Computed values

Cu2AuGaSe2S2 (Fmm2, No. 42), 1 + 1 superlattice | PBEsol | theoretical band gap E_g 0.0 eV
ZrSeHI, two-dimensional (2D) nanosheet, two layers, parallel, Se over Zr | vdW-DF-cx | theoretical band gap E_g 0.2 eV
Zr2Ge (I4/mcm, No. 140) | HSE06 | theoretical band gap E_g 0.0 eV
NaTaO3 (R3c, No. 161) | GW (G0W0@PBE) | theoretical band gap E_g 4.2 eV [measured: NaTaO3 (perovskite, Pnma): band gap 4.0 eV (powder, solid-state synthesis at 850 °C)]
ordered Zn0.5Cd0.5Se (R3m, No. 160), 1 + 1 superlattice | LDA | theoretical band gap E_g 0.6 eV [measured: Zn0.5Cd0.5Se (alloy, F-43m): band gap 2.1 eV (experimental value quoted from Adachi's 2009 compilation)]
YNi2Si2 (P4/nmm) | HSE12s | theoretical band gap E_g 0.0 eV
GeP, two-dimensional (2D) nanosheet, two layers, parallel, P over Ge | HSE06+D3 | theoretical band gap E_g 1.4 eV
SrInBi2 (P4/mmm) | HSE06 | theoretical band gap E_g 0.0 eV
CuScS2 (I-42d) | PBEsol | theoretical band gap E_g 1.1 eV [measured: CuScS2 (P3m1): band gap 2.05 eV (powder, diffuse reflection spectroscopy)]
NiPdB (P4/mbm), 1 + 1 superlattice | r²SCAN | theoretical band gap E_g 0.0 eV
PNBrCl (Cm, No. 8), 2 + 2 superlattice | DD-r2SCANH | theoretical band gap E_g 6.8 eV
Y6ZnCdN2 (Pmma), 2 + 2 superlattice | WC | theoretical band gap E_g 0.0 eV